{"formula": "CaZnGe", "sg": "P63/mmc", "xc": "BEEF-vdW", "D(E) averaged from about 0.2 eV below to about 0.2 eV above E_F [states/eV per atom]": 0.189}
{"formula": "ThCr2Si2-type NpCo2Si2", "xc": "HSE06", "D(E) averaged from about 0.4 eV below to about 0.4 eV above E_F [states/eV per atom]": 0.344, "highest spin moment of any atom [μB]": 3.123}
{"formula": "V2ReS6", "sg": "Cm", "case": "on the lattice of Ta2ReS6", "xc": "r2SCAN+D3(BJ)", "average nearest-neighbour interatomic distance [Å]": 2.372, "mean V-site bond distance (CN = 6) [Å]": 2.371}
{"formula": "Zr4HfTaMo2C8", "sg": "C2/m", "case": "+2% biaxial strain in the (001) plane", "xc": "PET-OMat-S (machine-learned potential)", "strain energy [meV per atom]": 14.41, "average in-plane normal stress (+ tensile, − compressive) [GPa]": 9.546}
{"formula": "WRe4Al", "sg": "F-43m", "xc": "MACE-MPA-0 (machine-learned potential)", "formation energy [eV per atom]": 0.25}
{"formula": "Ti3S", "sg": "P6322", "xc": "r2SCAN", "remark": "without LO-TO splitting", "maximum zone-center phonon frequency (no LO-TO splitting) [cm^-1]": 495}
{"formula": "ordered Sr0.5Ca0.5F2", "sg": "P4/mmm", "case": "-3% biaxial strain in the (001) plane", "xc": "r2SCAN", "volume [Å3/atom]": 14.2}
{"formula": "Ge2ZrF8", "sg": "C2/m", "case": "+1% uniaxial strain along [010], other dimensions held", "xc": "HSE06", "calculated direct band gap [eV]": 5.726}
{"formula": "La2Ru2GaSi", "sg": "P4mm", "xc": "PET-OMat-S (machine-learned potential)", "formation energy [eV per atom]": -0.64}
{"formula": "In2Sn7", "sg": "P-31m", "case": "+0.5% biaxial strain in the (0001) plane", "xc": "PBEsol", "D(E) averaged from about 0.2 eV below to about 0.2 eV above E_F [states/eV per atom]": 0.448, "average in-plane normal stress (+ tensile, − compressive) [GPa]": 0.556}
{"formula": "TaSn3S5Te3", "sg": "P3m1", "xc": "r2SCAN+D3(BJ)", "volumetric mass density [g cm⁻³]": 6.070, "average nearest-neighbour interatomic distance [Å]": 2.737, "a-axis lattice constant [Å]": 3.487, "c lattice constant [Å]": 28.06, "mean Sn-site bond distance (CN = 6) [Å]": 2.949}
{"formula": "Sc2TaCo", "sg": "Imm2", "case": "-1% biaxial strain in the (010) plane", "xc": "r2SCAN-L", "D(E) averaged from about 0.2 eV below to about 0.2 eV above E_F [states/eV per atom]": 0.839, "average Fermi velocity [10⁵ m/s]": 2.670}
{"formula": "Ge5SnS5Se", "sg": "P3m1", "case": "-1.5% biaxial strain in the (10-10) plane", "xc": "PBEsol", "remark": "doubtful: the cells may differ in a second way, such as a distortion that only some of them made, so their differences needn't come from the stated change", "volumetric mass density [g cm⁻³]": 4.904, "average nearest-neighbour interatomic distance [Å]": 2.572, "shortest center-to-vertex distance in the Sn coordination polyhedron [Å]": 2.728, "longest center-to-vertex distance in the Sn coordination polyhedron [Å]": 2.889, "lattice strain Δd/d_0 of the (10-10) planes [%]": 2.821}
{"formula": "AgTlRuF6", "sg": "F-43m", "xc": "r2SCAN", "total magnetic moment per atom [Bohr magnetons per atom]": 0.22}
{"formula": "Ag3InAl2Se6", "sg": "I-42d", "xc": "PBEsol", "volume [Å3/atom]": 25.1}
{"formula": "BaAg2Si", "sg": "R3m", "xc": "r2SCAN", "volume [Å3/atom]": 25.9}
{"formula": "1T-TaS2", "xc": "rev-vdW-DF2", "volume [Å3/atom]": 19.1, "experiment": "TaS2 (Fmm2): volume = 35.06 Å³/atom (diffraction)"}
{"formula": "Hf2CoGe", "sg": "P21/m", "xc": "vdW-DF3-opt1", "D(E) averaged from about 0.2 eV below to about 0.2 eV above E_F [states/eV per atom]": 0.911}
{"formula": "ordered Zr0.5Ti0.5Pd", "sg": "P4/mmm", "case": "-1.5% biaxial strain in the (001) plane, other dimensions held", "xc": "MS-PBEl", "D(E) averaged from about 0.2 eV below to about 0.2 eV above E_F [states/eV per atom]": 0.809, "average Fermi velocity [10⁵ m/s]": 4.156, "strain energy [meV per atom]": 8.542, "average in-plane normal stress (+ tensile, − compressive) [GPa]": -5.237}
{"formula": "LaAg2Sn2", "sg": "I4/mmm", "xc": "SCAN+rVV10", "D(E) averaged from about 0.2 eV below to about 0.2 eV above E_F [states/eV per atom]": 0.251}
{"formula": "NbCr4Mo2", "sg": "R-3m", "xc": "MACE-MPA-0 (machine-learned potential)", "bulk modulus [GPa]": 263}
{"formula": "WCuRu3", "sg": "Cm", "xc": "PBEsol", "formation energy [eV per atom]": 0.14}
{"formula": "Fe2NiB", "sg": "I-4", "case": "+1% uniaxial strain along [001], other dimensions held", "xc": "PBEsol", "total magnetic moment per atom [Bohr magnetons per atom]": 0.98}
{"formula": "C16H20S2", "sg": "P-1", "xc": "DSH", "calculated electronic band gap [eV]": 4.69}
{"formula": "Ti3Mo5", "sg": "Im-3m", "xc": "SevenNet-l3i5 (machine-learned potential)", "G_Hill [GPa]": 37.21, "aggregate Young's modulus Y (VRH) [GPa]": 105.4, "elastic constant C11 [GPa]": 267.0, "elastic constant C12 [GPa]": 182.7, "elastic constant C44 [GPa]": 34.24, "Hill-averaged Poisson ratio": 0.417}
{"formula": "C13H17F2N5O2Pt", "sg": "P-1", "xc": "r2SCAN+D3(BJ)", "remark": "doubtful", "CBM effective mass [mₑ]": 2.90}
{"formula": "VNiGe", "sg": "P-6m2", "xc": "SCAN", "D(E) averaged from about 0.2 eV below to about 0.2 eV above E_F [states/eV per atom]": 1.004, "average Fermi velocity [10⁵ m/s]": 1.895}
{"formula": "LaAgO3", "sg": "Pm-3m", "xc": "r2SCAN+rVV10", "volume [Å3/atom]": 13.3}
{"formula": "Rb2AgNiF6", "sg": "Fm-3m", "xc": "r2SCAN", "total magnetic moment per atom [Bohr magnetons per atom]": 0.10}
{"formula": "antipolar orthorhombic ZrO2", "case": "+1.6% biaxial strain in the (001) plane, other dimensions held", "xc": "PBEsol", "calculated electronic band gap [eV]": 3.57, "experiment": "unstrained ZrO2 (phase not stated): band gap = 5.8 eV (indirect)"}
{"formula": "In2B2P3As", "sg": "P3m1", "xc": "PBEsol", "remark": "doubtful: it relaxed to a cell whose proportions differ from the given one's by over 8%", "D(E) averaged from about 0.2 eV below to about 0.2 eV above E_F [states/eV per atom]": 0.409}
{"formula": "VSn2S2Te2Se2", "sg": "C2/m", "xc": "LDA", "D(E) averaged from about 0.2 eV below to about 0.2 eV above E_F [states/eV per atom]": 0.542, "spin polarisation near the Fermi level [%]": 36.14, "highest spin moment of any atom [μB]": 0.986}